AlGaO3 (space group C2/c, no. 15), -1.6% equibiaxial strain in (001) by HSE → calculated lowest direct band-gap energy E_dir 5.204 eV; vs experimental value: AlGaO3 (alloy, R-3c): band gap 6.45 eV (film, XPS energy-loss onset)
thallium lead iodide (TlPbI3) (space group Cmcm, no. 63) by HSE06@PBE → calculated lowest direct band-gap energy E_dir 2.770 eV; vs experimental value: band gap 2.3 eV